Computed values

| crystal | symmetry | system | functional | remark | result | observed |
|---|---|---|---|---|---|---|
| orthorhombic Sn₈CoLu₄ | Pmm2 | +1% biaxial strain in the (001) plane | r2SCAN | - | volume 24 Å³/atom | - |
| HfPtS4 | P2/m | +1% biaxial strain in the (100) plane | vdW-DF-C09 | - | lowest q = 0 optical phonon frequency ν_opt (minus sign if imaginary) -80.24 cm-1 | - |
| monoclinic ordered Si₀.₂₅Ge₁.₇₅Mo | Pm | +1.5% biaxial strain in the (001) plane | r2SCAN | - | distance from molybdenum to the furthest atom in its first coordination sphere 2.862 Å; relative change in the (001) interplanar spacing -0.709 % | - |
| tetragonal ZnPb₂Te₃ | I4/mmm | at 0.5 GPa | TPSS | - | theoretical energy gap 0.0 eV | - |
| trigonal Ge₇C | P3m1 | - | PBEsol | - | calculated density 5.356 g/cm^3; ⟨dNN⟩ 2.281 Å; a 3.835 Å; cell length c 12.67 Å; average C-site bond length (4 nearest neighbors) 2.210 Å | - |
| cubic ordered Hf₀.₇₅Ti₀.₂₅N | Pm3̄m | -1.5% biaxial strain in the (001) plane | r2SCAN | - | density of states N(E) averaged over approximately EF ± 0.2 eV 0.360 states/eV per atom; strain energy Es 11.18 meV/atom; direction-averaged in-plane stress σip (positive for tension) -11.06 GPa | - |
| tetragonal Cu₃Mn₅ | I4/mmm | - | rSCAN | not the ground state | net spin moment 2.2 μ_B/atom | - |
| zinc-blende BP | F-43m | -0.5% uniaxial strain along [111] | PBE+D3 | - | strain energy Es 0.364 meV/atom; uniaxial stress (tension positive) -1.989 GPa | - |
| cubic Cd₂AgAu | Fm3̄m | - | PBE | - | volume 19 Å³/atom | volume 18.35 Å³/atom (diffraction) |
| MnFePtCo5 | Pmmm | -3.6% uniaxial strain along [001] | PBEsol | doubtful | net spin moment 1.4 μ_B/atom | - |
| orthorhombic InCsSe | Cmcm | - | PBEsol | doubtful: it relaxed to a cell whose proportions differ from the given one's by over 8%; without LO-TO splitting | ω_max(Γ) 128 cm-1 | - |
| Mo4Se7S | Cm | - | GFN1-xTB (tight binding) | doubtful: it relaxed to a cell whose proportions differ from the given one's by over 8% | conduction-band effective mass 1.03 m_0 | - |
| orthorhombic AlGa₂AsSb₂ | Imm2 | +3% shear strain between [001] and [100] | SevenNet-0 (machine-learned potential) | - | strain energy Es 1.679 meV/atom; shearing stress (τ) 0.643 GPa | - |
| hexagonal LiKSO₄ | - | - | r2SCAN | - | theoretical energy gap 5.9 eV | - |
| trigonal Se | P3121 | - | MACE-MPA-0 (machine-learned potential) | - | polycrystalline shear modulus in the Voigt-Reuss-Hill approximation 5.09 GPa; Young's modulus E in the Hill approximation 13.56 GPa; νH 0.331 | shear modulus 9.2 GPa (trigonal, isotropic value for single-crystal data), Young's modulus 24 GPa, Poisson's ratio 0.27 (trigonal, isotropic value calculated from elastic data) |
| AlV₄C₃ MAX phase | - | +1.5% biaxial strain in the (0001) plane | WC | - | density of states N(E) averaged over approximately EF ± 0.4 eV 0.449 states/eV per atom | - |
| SnO₂ | - | ultrathin sheet | r2SCAN | - | E_vac − E_VBM 8.7 eV | - |
| C15 MgZn2 | Fd-3m | - | PET-MAD-S 1.6 (machine-learned potential) | without LO-TO splitting | ω_max(Γ) 278 cm-1 | - |
| MgLaLuO4 | I4mm | at 6 GPa | PBE | - | theoretical energy gap 2.9 eV | - |
| tetragonal TiPbO₃ | P4mm | +3.6% biaxial strain in the (001) plane | LDA | - | lowest q = 0 optical phonon frequency ν_opt (minus sign if imaginary) -155.5 cm-1 | - |
| CdMnTe2 | C2/m | - | LDA | - | theoretical energy gap 0.0 eV | CdMnTe2 (alloy, F-43m): band gap 2.2 eV (293 K, optical absorption edge) |
| cubic Hf₂AlKO₆ | Fm3̄m | - | MACE-MPA-0 (machine-learned potential) | - | heat of formation -2.5 eV atom⁻¹ | - |
| trigonal Sn₃N₄ | P31c | - | PET-MAD-S 1.6 (machine-learned potential) | - | polycrystalline shear modulus in the Voigt-Reuss-Hill approximation 46.62 GPa; Young's modulus E in the Hill approximation 123.7 GPa; C11 185.3 GPa; C12 90.16 GPa; C13 83.36 GPa; C33 188.0 GPa | Sn3N4 (γ, spinel, Fd-3m): shear modulus 64 GPa (nanoindentation) |
| rhombohedral Sc₃BN₄ | R3̄m | - | r2SCAN | - | conduction-band effective mass 0.32 m_0 | - |
| hexagonal Ni₂AsBi | P6̄m2 | -0.75% biaxial strain in the (0001) plane | PBE | - | density of states N(E) averaged over approximately EF ± 0.2 eV 0.597 states/eV per atom; mean Fermi velocity ⟨vF⟩ 5.589 10⁵ m/s | - |
| YI3 | P-31m | - | PBE+D3(BJ) | - | static εr 8 | - |
| orthorhombic AlIn₃P₃As | Pmmm | - | PET-MAD-S 1.6 (machine-learned potential) | - | volume 20 Å³/atom | - |
| TaSbO5 | Pm | at 6 GPa | HSE06@PBE | - | theoretical energy gap 3.8 eV | - |
| ordered Hf₀.₇₅Ti₀.₂₅Te₂ | - | ultrathin sheet | r²SCAN+SOC | doubtful | density of states N(E) averaged over approximately EF ± 0.2 eV 0.260 states/eV per atom | - |
| MgScGaSnN4 | Pm | +2.4% biaxial strain in the (100) plane | PET-OMAD-S (machine-learned potential) | - | strain energy Es 10.40 meV/atom; direction-averaged in-plane stress σip (positive for tension) 5.058 GPa | - |
| wurtzite AlSb | P6₃mc | -1.5% biaxial strain in the (0001) plane | GW (G0W0 from LDA) | - | theoretical direct band gap 1.617 eV | unstrained AlSb (sphalerite, F-43m): smallest direct gap 2.38 eV |
| Sr2TiBiO6 | P4/mmm | - | PBE | doubtful | density of states N(E) averaged over approximately EF ± 0.2 eV 0.063 states/eV per atom | - |